Computed values

Q: What does r2SCAN meta-GGA give for intermetallic Ba₂LaAg₂ (space group C2/m)?
A: The V/N is 36.7 Å³/atom.

Task: estimate the r2SCAN meta-GGA result for intermetallic VCu₂Zn (space group Pmma).
Answer: V/N 12.4 Å³/atom

Q: What does r2SCAN meta-GGA give for SnSi₅ (tin silicide) (space group P1̄)?
A: The V/N is 22.2 Å³/atom.

Q: What does r2SCAN meta-GGA give for calcium scandate (space group P6̄)?
A: The V/N is 11.9 Å³/atom.
When CaSc2O4 (Pnma) is measured, the volume is 11.80 Å³/atom (diffraction).

Task: estimate the r2SCAN meta-GGA result for Ba3Mo2As4 (space group F-43m).
Answer: V/N 35.8 Å³/atom

Task: estimate the r2SCAN meta-GGA result for Mn2Fe3 (space group Cmme).
Answer: V/N 12.7 Å³/atom

Task: estimate the r2SCAN meta-GGA result for YZr₂Se (yttrium zirconium selenide) (space group P4/nmm).
Answer: V/N 24.2 Å³/atom

Task: estimate the r2SCAN meta-GGA result for Ti₂RuO (titanium ruthenium oxide) (space group P2₁/m).
Answer: V/N 12.8 Å³/atom